Computed values

Crystal	Symmetry	Theory	Bulk elastic modulus [GPa]	measured
RhIr₃O₈	Cmmm	r²SCAN	289	-
Mn₂CrO₆	P4₂/mnm	r2SCAN+U	252	-
TiTaO₄	Cmm2	r²SCAN	221	-
NdAl₂C₂	P3̄m1	r²SCAN	150	-
LuIrSi₃	I4mm	r²SCAN	143	-
RuC	F-43m	r²SCAN	275	-
K₄(O₂)Br₂	I4/mmm	r2SCAN+rVV10	21	-
NbVO₄	I4₁md	r2SCAN+U	222	-
Ag₂SiP₂	I4̄2d	r²SCAN	94	-
LaMgCo	Cmcm	r²SCAN	42	-
CaYC4	I41/amd	r²SCAN	90	-
Ag₃Cd₅Ga₉Te₂₀	R3	r2SCAN+rVV10	23	-
CsIn2SbAs	Pnma	r2SCAN+rVV10	32	-
WP	P42mc	r²SCAN	258	-
CuNOF₄	P2₁/m	r2SCAN+rVV10	48	-
Sr₂In	Pnma	r²SCAN	22	-
hexagonal VB₂	-	r²SCAN	297	bulk modulus 262 GPa (high-pressure X-ray diffraction)
Sc₇Hf₂TaN₁₀	P2/m	r²SCAN	242	-
MgRu₂Ir₃	Pmn2₁	r²SCAN	282	-
Fe₅OsBe₄Si₆	P4/mmm	PBEsol	232	-
GeSe	R3̄m	r2SCAN+rVV10	24	GeSe (Pnma): bulk modulus 37.9 GPa
Ir₂FeSn	P4/mmm	r²SCAN	223	-
V₅P₃N	P6₃/mcm	r²SCAN	198	-
CrRh3O6	Pc	r²SCAN	248	-